Benchmark for C8H12Cl4FeN6 (P-1)

Volume: lab: 10.74 Å³/atom (150 K, diffraction) | calculated: r2SCAN+rVV10 10.49 Å³/atom